Calculated properties

[DFT-HSE06] InSc2YN4 (#10): calculated band gap = 1.9 eV
[PBE+D4] Zn2CdMgO4 (#156), ε_biax = -0.75% in the (0001) plane: calculated band gap = 0.4 eV
[DFT-HSE06] zircon-type ScPO4 (#141), ε_biax = -1% in the (001) plane: calculated band gap = 6.8 eV; vs experiment: unstrained ScPO4 (I41/amd): optical gap = 7.5 eV (powder, exciton peak in VUV luminescence excitation spectrum)
[DFT (LDA)] Pb7S4Se3 (#166), R-3m ordering, 29% unlike pairs: calculated band gap = 0.2 eV
[DFT (LDA)] AgK5S3 (#189): calculated band gap = 1.1 eV
[PW91] ordered Hf0.5Ti0.5N (#187), -1% axial strain in the [1-100] direction: calculated band gap = 0.0 eV
[HSE06@PBE] BiSbCl (#8): calculated band gap = 0.3 eV
[DFT-HSE06] ZrSnSe4, sheet, +3% biaxial strain in its plane: calculated band gap = 0.2 eV
[HSE06@PBE] norsethite MgBaC2O6 (#166), R-3m before relaxation: calculated band gap = 6.2 eV
[PBE0@PBE] BiInSTe2, sheet: calculated band gap = 1.7 eV
[PBE0@PBE] Ga2InBiO6 (#146), +2.4% shear deformation between [1-100] and [0001]: calculated band gap = 3.6 eV
[DFT-PBE] Ta2Hf3Se8Te2 (#156), under 0.5 GPa pressure: calculated band gap = 0.0 eV
[HSEsol] VO2 (#225): calculated band gap = 0.0 eV; vs experiment: VO2 (phase not stated): band gap = 0.6 eV (insulating phase)
[DFT-r2SCAN] CdZnSSe (P3m1), -1.6% uniaxial strain along [0001]: calculated band gap = 1.2 eV; vs experiment: Cd0.5Zn0.5S0.5Se0.5 (wurtzite, P63mc): band gap = 2.43 eV (film, 300 K, optical transmission)
[DFT-PBEsol] NbCsF6 (#148), -1% axial strain in the [0001] direction: calculated band gap = 5.6 eV
[HSE06@PBE] Hg2As3I (C2/c): calculated band gap = 1.2 eV